formula  symmetry  case  method  remark  result  expt.
orthorhombic TiFe₃PtNi  Amm2, orthorhombic  -  MACE-MPA-0 (machine-learned potential)  -  compression modulus 173 GPa  -
rhombohedral Ba₂CaB₆O₁₂  R3̄, rhombohedral  -  DFT (PBEsol)  -  harmonic mean of the directional hole effective masses 2.457 m_e; median optical transition energy 10.95 eV  -
cubic Co₂FeSi  Fm3̄m, cubic  [001]–[110] shear strain: +1.8%  DFT (LDA)  -  mean Fermi velocity ⟨vF⟩ 1.920 10⁵ m/s; spin polarization P close to the Fermi level -71.87 %; maximum spin magnetic moment on a single atom 2.683 Bohr magnetons  unstrained Co2FeSi (L2_1 full Heusler, Fm-3m): ordered moment 2.6 μB (for Fe, 300 K, XMCD at L2)
tetragonal Cs₂AgSiBr₅Cl  I4mm, tetragonal  -  LAK  doubtful: it includes the strain energy of another functional's geometry  ΔEf -1.3 eV atom⁻¹  -